Calculated properties

* Nb₄W₂CoNi (space group R3̄m, #166), biaxially strained by +2% in the (0001) plane: r2SCAN cell volume per atom 16.2 Å³/atom
* LaCuSe (space group P4/nmm, #129): r2SCAN formation energy from the elements -0.86 eV atom⁻¹
* Pt₁₂In₂AlGa (space group I4/mmm, #139): SevenNet-l3i5 (machine-learned potential) minimum optical phonon frequency ω_min at the Γ point (imaginary modes negative) 29.58 cm^-1
* Cs₂FeH₄ (space group I4/mmm, #139): r2SCAN (remark: doubtful: it includes the strain energy of another functional's geometry) formation energy from the elements -0.07 eV atom⁻¹
* GaAlPSb (space group P3m1, #156), [0001]–[112̄0] shear strain: +3.38%: LDA E(ε) − E(0) 2.540 meV/atom, shear stress σ_s 1.010 GPa
* V₂CrTi (space group P4/mmm, #123): PBEsol (remark: without LO-TO splitting) highest optical phonon frequency at Γ 293 cm^-1
* W₂S₂TeSe (space group Imm2, #44): r2SCAN average DOS within approximately ±0.4 eV of the Fermi level 0.464 states/eV per atom
* Cd₂InSbO₆ (space group R3, #146), +0.75% strain applied along the [0001] axis: r2SCAN electron effective mass 0.19 mₑ
* Na2Au2SeS5 (space group C2): TPSS (remark: doubtful) electron effective mass 0.62 mₑ
* ZrTi₃Co₂Ni₂Ge₄ (space group Pm, #6), at 4.5 gigapascals: r2SCAN cell parameter a 6.260 Å, lattice constant b 3.739 Å, unit cell dimension c 7.052 Å, density 7.650 g/cm3, average nearest-neighbor distance 2.430 Å, min. Ge–1NN distance 2.323 Å
* wurtzite ZnO (space group P63mc), +1.2% biaxial strain in the (10-10) plane: SCAN+rVV10 electron effective mass 0.18 mₑ; vs lab value: unstrained ZnO (P63mc): electron mass 0.24 mₑ
* RuRhCo (space group Pmm2, #25): r2SCAN average DOS within approximately ±0.2 eV of the Fermi level 0.961 states/eV per atom, spin polarisation near the Fermi level -26.71 %, maximum site-projected spin moment 2.129 μB